{"formula": "orthorhombic indium oxyfluoride (InOF)", "sg": "Pmn21, orthorhombic", "observed": "InOF (Fddd): volume 12.48 Å³/atom (diffraction)", "xc": "hybrid DFT (HSE06)", "atomic volume [Å³ per atom]": 13.7}
{"formula": "(111) cubic Al2CCoTa3 surface", "sg": "Fd-3m, cubic", "xc": "DFT (r2SCAN)", "meta-GGA (r2SCAN) adsorption energy for *H [eV]": -1.264}
{"formula": "(100) cubic CaO4Y2 surface", "sg": "Fd-3m, cubic", "xc": "DFT (r2SCAN)", "remark": "may be polar", "specific surface energy [J/m^2]": 1.60}
{"formula": "triclinic Bi12NiO28Ta3", "sg": "P1, triclinic", "xc": "DFT (r2SCAN)", "elastic shear modulus [GPa]": 53, "elastic modulus [GPa]": 136}
{"formula": "Y3In", "sg": "P63/mmc", "xc": "DFT (r2SCAN)", "formation energy E_f of the most favorable swap defect between two different elements [eV]": 1.52}
{"formula": "(100) tetragonal Ag7Ba8F8NaTe8 surface", "sg": "I-4m2, tetragonal", "xc": "r2SCAN+rVV10", "specific surface energy [J/m^2]": 0.71}
{"formula": "rhombohedral In2ScSe4", "sg": "R-3m, rhombohedral", "xc": "r2SCAN+rVV10", "magnetic moment [μB/atom]": 0.00}
{"formula": "hexagonal Ba3Zn5", "sg": "P63/mmc, hexagonal", "xc": "r2SCAN+rVV10", "calculated bandgap [eV]": 0.00}
{"formula": "(010) orthorhombic Ba2MoN3 surface", "sg": "Cmce, orthorhombic", "xc": "DFT (r2SCAN)", "remark": "on (010), C next to Ba, H to N", "r2SCAN final-state (FS) energy of CH4 split into neighbouring adsorbates [eV]": 0.47}
{"formula": "Ti4C3", "sg": "C2/m", "case": "(31-1) surface", "xc": "DFT (r2SCAN)", "workfunction [eV]": 3.86}
{"formula": "Zr2Ge", "sg": "P-62m", "case": "(11-20) surface", "xc": "DFT (r2SCAN)", "specific surface energy [J/m^2]": 1.96}
{"formula": "rhombohedral As2SeTe2", "sg": "R-3m, rhombohedral", "case": "point defect Cr_As", "xc": "the study of a defect (r2SCAN+rVV10, against HSE06's band edges)", "E_f(defect) at E_F = (E_V + E_C)/2 for the most favorable chemical potentials [eV]": 0.28}